DFT-HSE06 predicts that ordered In0.5Al0.5P0.625Sb0.375 [Pm] has a calculated width of the largest electronic gap close to EF of 0.858 eV and a calculated HOMO-LUMO energy gap ΔEHL of 0.858 eV.
DFT-HSE06 predicts that a Bi substitutional on Se (Bi_Se) (site 3 of 4) in MgCd5Se4Te2 [P3m1] (1/12 substitution) (remark: doubtful: a missing or small moment may come from starting with too little spin, or none) has a calculated width of the largest electronic gap close to EF of 1.036 eV, a total magnetization of the cell of 0.000 μ_B and a largest atomic spin magnetic moment of 0.000 μ_B.
DFT-HSE06 gives a H substitutional on O (H_O) in cristobalite-type GeO2 [P4_12_12] (1/16 substitution) a calculated width of the largest electronic gap close to EF of 2.287 eV, a calculated HOMO-LUMO energy gap ΔEHL of 2.245 eV, a total magnetization of the cell of 1 μ_B and a largest atomic spin magnetic moment of 0.144 μ_B. In the lab, undoped GeO2 (rutile, P42/mnm) shows an optical gap of 5.35 eV (direct-allowed transition).
DFT-HSE06 gives neutral interstitial Cu (Cu_i) in ordered MgS0.5Te0.5 [R3m] (64 atoms/cell) a calculated width of the largest electronic gap close to EF of 2.256 eV and a calculated HOMO-LUMO energy gap ΔEHL of 0.000 eV.
DFT-HSE06 gives a Te substitutional on Cd (Te_Cd) in CdIn2O4 [I4_1/amd] (1/4 substitution) a calculated width of the largest electronic gap close to EF of 1.111 eV, a calculated HOMO-LUMO energy gap ΔEHL of 0.699 eV, a total magnetization of the cell of 0.000 μ_B and a largest atomic spin magnetic moment of 0.000 μ_B.
DFT-HSE06 gives a neutral I vacancy defect (Vac_I) (site 2 of 2) in MoTlOI4 [P1] (28 atoms/cell) (remark: not the ground state) a calculated width of the largest electronic gap close to EF of 0.945 eV, a calculated HOMO-LUMO energy gap ΔEHL of 0.945 eV, a total magnetization of the cell of 5 μ_B and a largest atomic spin magnetic moment of 0.969 μ_B.
r²SCAN+D3(BJ)-ATM predicts that a neutral Se-on-P antisite in Zn4P6N12Se [I-43m] (46-atom cell) has a calculated width of the largest electronic gap close to EF of 2.569 eV and a calculated HOMO-LUMO energy gap ΔEHL of 0.810 eV.
M05-2X predicts that a neutral S vacancy defect (Vac_S) in HgIn2S4 [Fd-3m] (28 atoms/cell) has a calculated width of the largest electronic gap close to EF of 3.826 eV and a calculated HOMO-LUMO energy gap ΔEHL of 3.826 eV. Measurements on undoped HgIn2S4 (spinel, Fd-3m) find a band gap of 2.0 eV (300 K, direct, optical).
DD-RSH-CAM gives LiNbO3-type LiTaO3 a calculated width of the largest electronic gap close to EF of 6.137 eV and a calculated HOMO-LUMO energy gap ΔEHL of 6.137 eV. Measurements on it find a band gap of 4.7 eV.
HSE03 predicts that a N substitutional on O (N_O) in Ba2TiSnO6 [Fm-3m] (1/24 substitution) (remark: doubtful: the run may have ended in a false, metastable or unconverged electronic or spin state) has a calculated width of the largest electronic gap close to EF of 2.723 eV and a calculated HOMO-LUMO energy gap ΔEHL of 0.000 eV.
DFT-HSE06 gives Bi substituting for S (next to 1 Sb) in a sheet of SbS2 (1 in 20) (remark: doubtful: the cells may differ in a second way, such as a distortion that only some of them made, so their differences needn't come from the stated change) a calculated width of the largest electronic gap close to EF of 1.205 eV and a calculated HOMO-LUMO energy gap ΔEHL of 0.611 eV.
DSH predicts that a Ga substitutional on Ag (Ga_Ag) in 3R-AgAlO2 (1/7 substitution) has a calculated width of the largest electronic gap close to EF of 2.330 eV and a calculated HOMO-LUMO energy gap ΔEHL of 2.330 eV. Experiment gives undoped AgAlO2 (R-3m) an optical gap of 3.6 eV (powder, diffuse reflectance).
HSE06+D3(BJ) gives an I substitutional on Se (I_Se) (next to 2 Bi and 1 Sb) in BiSbSe2Te [P-1] (1/12 substitution) a calculated width of the largest electronic gap close to EF of 0.745 eV and a calculated HOMO-LUMO energy gap ΔEHL of 0.000 eV. As measured, undoped BiSbSe2Te (tetradymite solid solution, R-3m) has a band gap of 0.3 eV (77 K, scanning tunneling spectroscopy).
HSE06+D3(BJ) gives a neutral Se antisite on the S site (Se_S) (site 4 of 4) in Hf2SnS4Se2 [P3m1] (36 atoms/cell) a calculated width of the largest electronic gap close to EF of 1.184 eV and a calculated HOMO-LUMO energy gap ΔEHL of 1.184 eV.
DFT-HSE06 gives Mg3Zn4O7 [C2/m] a calculated width of the largest electronic gap close to EF of 4.030 eV and a calculated HOMO-LUMO energy gap ΔEHL of 4.030 eV.
DFT-r2SCAN predicts that a Na substitutional on Ba (Na_Ba) in BaZrO3 [I4/mcm] (x_Na = 25%) (remark: doubtful) has a calculated width of the largest electronic gap close to EF of 3.902 eV and a calculated HOMO-LUMO energy gap ΔEHL of 0.000 eV. As measured, undoped BaZrO3 (cubic perovskite, Pm-3m) has a band gap of 5.3 eV.
mBEEF predicts that a Cl substitutional on O (Cl_O) (2-fold site) in MnHfAs2O8 [I-4m2] (1/24 substitution) (remark: not the ground state; doubtful) has a calculated width of the largest electronic gap close to EF of 1.401 eV.
DFT-r2SCAN gives a Sn substitutional on Al (Sn_Al) (site 4 of 6) in Al3As2Sb [Pm] (1/12 substitution) a calculated width of the largest electronic gap close to EF of 0.524 eV and a calculated HOMO-LUMO energy gap ΔEHL of 0.000 eV.
r²SCAN0 gives Ti substituting for Zn in Cu2ZnSnS4 [I-4] (1 in 5) a calculated width of the largest electronic gap close to EF of 1.353 eV.
HSE06+D3(BJ) gives a Zn substitutional on Ga (Zn_Ga) in ordered Ga0.5Al0.5Te [P-6m2] (1/8 substitution) (remark: doubtful) a calculated width of the largest electronic gap close to EF of 0.743 eV, a total magnetization of the cell of 0.500 μ_B and a largest atomic spin magnetic moment of 0.061 μ_B.
DFT-HSE06 predicts that a Bi substitutional on Pb (Bi_Pb) in SrPb2Te3 [C2/m] (1/10 substitution) has a calculated width of the largest electronic gap close to EF of 1.312 eV and a calculated HOMO-LUMO energy gap ΔEHL of 0.000 eV.
r²SCAN0 predicts that a Te substitutional on Bi (Te_Bi) (site 1 of 2) in NaScBi2O6 [R3] (x_Te = 25%) (remark: doubtful) has a calculated width of the largest electronic gap close to EF of 2.036 eV, a calculated HOMO-LUMO energy gap ΔEHL of 1.712 eV, a total magnetization of the cell of 1 μ_B and a largest atomic spin magnetic moment of 0.161 μ_B.
DFT (LDA) gives neutral interstitial F (F_i) in Pt3SnSeS7 [Cm] (24 atoms/cell) a calculated width of the largest electronic gap close to EF of 0.483 eV and a calculated HOMO-LUMO energy gap ΔEHL of 0.000 eV.
DD-RSH-CAM predicts that β-BeO has a calculated width of the largest electronic gap close to EF of 11.41 eV and a calculated HOMO-LUMO energy gap ΔEHL of 11.41 eV. In the lab, BeO (P63mc) shows a band gap of 10.6 eV.